DFT results

monoclinic VCrH$_3$ (space group Cm, No. 8) by DFT (r2SCAN) => formation energy -0.1 eV atom⁻¹
orthorhombic AgNiF$_3$ (space group Cmmm, No. 65) by r2SCAN+U => maximum local magnetic moment 1.74 μB, volume magnetization μ$_{0M}$ 0.00 T, E(lowest non-FM order) − E(FM) -13 meV per magnetic atom
tetragonal RbTl$_4$Cl$_5$ (space group P4/m, No. 83) by r2SCAN+rVV10 => volume per atom 28 Å3/atom
orthorhombic Eu$_2$Pd$_4$Pt$_2$B (space group Imm2, No. 44) by DFT (r2SCAN) => theoretical density 12.48 g/cm³, decomposition energy (negative if stable) -13 meV per atom, atomisation energy per atom 5.01 eV atom⁻¹, DOS at the Fermi level 0.89 per eV per atom
cubic Mn$_2$CrO$_4$ (space group Fd$\bar{3}$m, No. 227) by DFT (r2SCAN) => theoretical density 4.89 g/cm³, atomisation energy per atom 5.04 eV atom⁻¹
rhombohedral ordered Mg$_{0.5}$Zn$_{0.5}$Te$_{0.5}$Se$_{0.5}$ (space group R3m, No. 160) by GW (G0W0@HSE06) => calculated E$_{gap}$ 3.2 eV
delafossite AgScO$_2$ by hybrid DFT (HSE06) => calculated E$_{gap}$ 3.5 eV [observed: optical gap 3.8 eV (powder, diffuse reflectance)]
hexagonal IrTeCl (space group P6$_3$mc, No. 186) by r2SCAN+D4 => magnetic moment per atom 0.0 Bohr magnetons per atom
orthorhombic MoPtGa$_3$Al$_3$ (space group Cmmm, No. 65) by DFT (r2SCAN) => magnetic moment per atom 0.0 Bohr magnetons per atom
cubic ZnAl$_2$S$_4$ (space group Fd$\bar{3}$m, No. 227) by r2SCANh => calculated E$_g$^dir 3.53 eV, theoretical density 3.28 g/cm³, decomposition energy (negative if stable) -28 meV per atom [observed: density 3.3 g/cm³ (spinel)]
orthorhombic LiLaSiO$_4$ (space group Pbcn, No. 60) by hybrid DFT (HSE06) => calculated E$_g$^dir 6.70 eV, theoretical density 4.85 g/cm³, decomposition energy (negative if stable) 36 meV per atom
tetragonal In$_4$SnTeBr$_4$ (space group P$\bar{4}$m2, No. 115) by HSEsol => magnetic moment per atom 0.0 Bohr magnetons per atom
orthorhombic TlHgBr$_3$ (space group Pnma, No. 62) by r2SCAN+rVV10 => calculated E$_{gap}$ 2.3 eV
tetragonal Mn$_4$FeCo$_2$ (space group P4/nmm, No. 129) by DFT (r2SCAN) => formation energy -0.2 eV atom⁻¹
RhAuCd2 (space group Fm-3m) by DFT (r2SCAN) => formation energy -0.2 eV atom⁻¹
tetragonal LaOsGe$_3$ (space group I4mm, No. 107) by DFT-PBE => theoretical density 8.86 g/cm³, decomposition energy (negative if stable) -64 meV per atom, atomisation energy per atom 5.28 eV atom⁻¹, DOS at the Fermi level 0.41 per eV per atom